Simulation summary

At the DSH+SOC level, trigonal Al3Ga3TeSe2S3 (P31m, no. 157) ((0001) plane strained biaxially by +2%, remaining dimensions unchanged) shows a calculated VBM–CBM gap of 2.43 eV.
According to LDA (VWN), Ba2PbF6 (Immm) (+0.8% biaxial strain in the (010) plane) has a calculated lowest direct band-gap energy E_dir of 5.067 eV.
According to AM05, monoclinic ordered Hf0.5Zr0.5Ta0.5Nb0.5Ge (C2/c, no. 15) has a DOS within ~0.4 eV of EF of 0.510 states/eV per atom.
At the DFT (r2SCAN) level, rhombohedral ordered GaP0.2As0.2Sb0.6 (R3m, no. 160) (remark: without LO-TO splitting) shows a highest-frequency Γ mode without LO–TO splitting of 346 cm⁻¹.
At the DFT (PBEsol) level, hexagonal YSc2 (P6/mmm, no. 191) shows a formation energy of 0.07 eV/atom.
According to HSEsol, trigonal Ga3NPSb (P3m1, no. 156) (under 8 GPa) has a mean atomic volume of 17.8 Å³ per atom.
According to hybrid DFT (HSE06), tetragonal ReK2RbO4 (I-4, no. 82) has a mean atomic volume of 19.9 Å³ per atom.
According to DFT (PBEsol), tetragonal ordered PbS0.25Se0.5Te0.25 (P4/mmm, no. 123) has an incompressibility of 52 GPa.
According to DFT (r2SCAN), orthorhombic NbTiC2 (Pmm2, no. 25) has a lowest optical-branch frequency at the BZ center (negative for an imaginary mode) of -74.12 cm⁻¹.
In the lab, AgGaSe2 (chalcopyrite, I-42d) shows a band gap of 1.8 eV (298 K, direct). According to hybrid DFT (HSE06), rhombohedral silver gallium diselenide (R-3m, no. 166) has a calculated lowest direct band-gap energy E_dir of 1.144 eV.
At the OFR2 level, orthorhombic ordered Mg0.5Zn0.5S0.25Te0.75 (Pmm2, no. 25) (+2% uniaxial strain parallel to [100]) shows a mean atomic volume of 27.8 Å³ per atom.
At the DFT (LDA) level, hexagonal BaLiSb (P63/mmc, no. 194) shows a calculated VBM–CBM gap of 0.50 eV.
At the LAK level, tetragonal RhZr2Mg (P4mm, no. 99) (+0.5% uniaxial strain parallel to [110]) shows a DOS within ~0.2 eV of EF of 0.439 states/eV per atom and an average Fermi velocity of 4.290 10⁵ m/s.
According to DFT (PBEsol), Fr2NbSeI5 (I4mm) (on the lattice of Fr2NbSeBr5) has a calculated VBM–CBM gap of 0.19 eV.
At the DFT (LDA) level, cubic CuTi3 (Pm-3n, no. 223) shows a formation energy of -0.10 eV/atom.
According to hybrid DFT (HSE06), hexagonal SnTa2 (P63/mmc, no. 194) (using the Ta2Al cell parameters) has a calculated VBM–CBM gap of 0.00 eV.
According to SevenNet-0 (machine-learned potential), tetragonal Cu2NiMn (I4/mmm, no. 139) has a lowest optical-branch frequency at the BZ center (negative for an imaginary mode) of 131.3 cm⁻¹.
According to hybrid DFT (HSE06), rhombohedral TaTlF6 (R-3m, no. 166) has a calculated VBM–CBM gap of 6.23 eV.
At the PET-MAD-S 1.6 (machine-learned potential) level, orthorhombic IrVNb2 (Ama2, no. 40) shows a GH of 85.04 GPa, an aggregate Young's modulus Y (VRH) of 222.3 GPa, a frequency of the highest optical mode at Γ in the computed cell of 298.9 cm⁻¹, a mixing enthalpy with respect to Pm-3n Nb3Ir and Pm-3n V3Ir of 48.31 meV atom⁻¹, a Poisson's ratio (Hill) of 0.307 and a longitudinal acoustic velocity (polycrystalline average) of 5.235 km/s.
At the DD-r2SCANH level, SrZrO2Te (P4mm) shows a calculated lowest direct band-gap energy E_dir of 3.015 eV.
At the rev-vdW-DF2 level, tetragonal CdCaSe2 (P4/mmm, no. 123) shows a DOS within ~0.2 eV of EF of 0.174 states/eV per atom and an average Fermi velocity of 3.199 10⁵ m/s.
At the DFT (r2SCAN) level, monoclinic Ga2Cd2CaN4 (Cm, no. 8) (using the CaMg2Ga2N4 cell parameters) shows a lowest optical-branch frequency at the BZ center (negative for an imaginary mode) of 69.96 cm⁻¹.
At the optB88-vdW level, hexagonal ZnYAs (P-6m2, no. 187) shows a formation energy of -0.73 eV/atom.
According to MEAM (force field), trigonal Ni2Pt7 (P-31m, no. 162) (+1.6% biaxial strain parallel to (11-20)) has a mean atomic volume of 14.4 Å³ per atom.
According to hybrid DFT (HSE06), monoclinic HgCu2SiSeS2Te (Cm, no. 8) (-1% uniaxial strain parallel to [100]) has a lowest optical-branch frequency at the BZ center (negative for an imaginary mode) of 21.06 cm⁻¹.
At the r2SCAN+D4 level, tetragonal HgAu2SiTe4 (I-42m, no. 121) shows a mean atomic volume of 30.5 Å³ per atom.
According to Stillinger-Weber (force field), rhombohedral ordered Cd0.5Hg0.5S0.5Te0.5 (R3m, no. 160) (-2.4% biaxial strain parallel to (10-10)) has a mean atomic volume of 28.3 Å³ per atom.
Measurements on ZnO (F-43m) find a band gap of 3.27 eV (zinc blende). According to QSGW, B3 zinc monoxide has a calculated VBM–CBM gap of 3.84 eV.
According to LAK, tetragonal Al3NiCoRu (P4mm, no. 99) (-1% biaxial strain parallel to (110)) has a DOS within ~0.2 eV of EF of 0.313 states/eV per atom.
At the DFT (r2SCAN) level, orthorhombic AuPtIrTi (Pmmm, no. 47) shows a formation energy of -0.58 eV/atom.
At the DFT (r2SCAN) level, monoclinic ordered Na0.5Li1.5BeTe0.5S1.5 (Cm, no. 8) (remark: doubtful) shows a conduction-band effective mass of 0.79 m0.
As measured, CaSnO3 (R-3) has a volume of 13.29 Å³/atom (diffraction). At the DFT (r2SCAN) level, ilmenite-type calcium metastannate shows a mean atomic volume of 13.4 Å³ per atom.